When HfSi (Pnma) is measured, the volume is 16.97 Å³/atom (diffraction). a learned potential, at 300 K with vibrations, on a structure that the potential relaxed and DFT didn't gives FeB-type HfSi in Pnma a MLIP atomic volume at 300 K with phonon contributions of 17.07 Å³/atom.